Simulation summary

* ordered TiSi₀.₇₅Ge₀.₂₅ (Fmmm, #69), -2.4% uniaxial strain along [001]: r2SCAN a 7.341 Å, cell parameter along the b axis 7.640 Å, lattice constant c 8.386 Å, density 4.919 g/cc, mean nearest-neighbour (NN) spacing 2.649 Å, shortest bond length from Ge to its first coordination sphere 2.649 Å
* alpha-CdIn₂Se₄, +0.5% biaxial strain in the (001) plane: r2SCAN a 5.865 Å, lattice constant c 5.996 Å, density 5.297 g/cc, mean nearest-neighbour (NN) spacing 2.622 Å, shortest bond length from Cd to its first coordination sphere 2.662 Å, longest Cd–X distance (X = first-shell neighbor) 2.662 Å [experimental value: unstrained CdIn2Se4 (P-42m): a = 5.823 Å (298 K, a = c), density 5.54 g/cm³ (direct experimental density, not x-ray)]
* Se (Pmma), +2.4% biaxial strain in the (100) plane: PBEsol a 7.675 Å, cell parameter along the b axis 2.842 Å, lattice constant c 4.077 Å, density 5.899 g/cc, mean nearest-neighbour (NN) spacing 2.663 Å, shortest bond length from Se to its first coordination sphere 2.663 Å [experimental value: unstrained Se (phase not stated): density 4.81 g/cm³ (printed as specific gravity)]
* Ta₅NbC₆ (Pmmm, #47): PBE a 3.163 Å, cell parameter along the b axis 4.483 Å, lattice constant c 9.509 Å, density 13.18 g/cc, mean nearest-neighbour (NN) spacing 2.234 Å, shortest bond length from C to its first coordination sphere 2.229 Å
* OsPAs (Pmn2₁, #31), at 8 GPa: PBE a 2.944 Å, cell parameter along the b axis 5.256 Å, lattice constant c 6.027 Å, density 10.55 g/cc, mean nearest-neighbour (NN) spacing 2.331 Å, shortest bond length from Os to its first coordination sphere 2.319 Å
* Zr₂TiSiO₈ (Cmmm, #65): PBE a 6.557 Å, cell parameter along the b axis 6.649 Å, lattice constant c 6.142 Å, density 4.792 g/cc, mean nearest-neighbour (NN) spacing 1.903 Å
* TiO₂ (P4₂/nmc, #137), at 2 GPa: PBE a 3.387 Å, lattice constant c 5.244 Å, density 4.409 g/cc, mean nearest-neighbour (NN) spacing 1.896 Å [experimental value: TiO2 (phase not stated) at ambient pressure: density 4.23 g/cm³ (fully dense)]
* Li₂SnWO₆ (P4/m, #83), at 2.5 GPa: PBEsol a 5.341 Å, lattice constant c 3.875 Å, density 6.194 g/cc, mean nearest-neighbour (NN) spacing 1.993 Å, shortest bond length from W to its first coordination sphere 1.889 Å, longest W–X distance (X = first-shell neighbor) 1.938 Å
* ordered SnSe₀.₄Te₀.₆ (R3̄m, #166): r2SCAN a 4.408 Å, lattice constant c 53.81 Å, density 6.240 g/cc, mean nearest-neighbour (NN) spacing 3.099 Å, shortest bond length from Te to its first coordination sphere 3.164 Å, longest Te–X distance (X = first-shell neighbor) 3.172 Å
* GaBAsSb (R3m, #160), at 1 GPa: PBEsol a 3.284 Å, lattice constant c 24.58 Å, density 6.016 g/cc, mean nearest-neighbour (NN) spacing 2.244 Å, average Ga-site bond length (first coordination sphere) 2.627 Å
* HfTi2VO8 (P2), -0.8% biaxial strain in the (010) plane: PBEsol a 4.573 Å, cell parameter along the b axis 5.559 Å, lattice constant c 4.917 Å, density 6.023 g/cc, mean nearest-neighbour (NN) spacing 1.872 Å, shortest bond length from Ti to its first coordination sphere 1.855 Å
* LiMnPO₄ (Pnma, #62): PBE a 10.54 Å, cell parameter along the b axis 6.152 Å, lattice constant c 4.776 Å, density 3.366 g/cc, mean nearest-neighbour (NN) spacing 1.720 Å, shortest bond length from P to its first coordination sphere 1.538 Å [experimental value: a = 10.46, b = 6.1, c = 4.744 Å (diffraction, on the paper's own axes), density 3.34 g/cm³ (lithiophilite, printed as specific gravity)]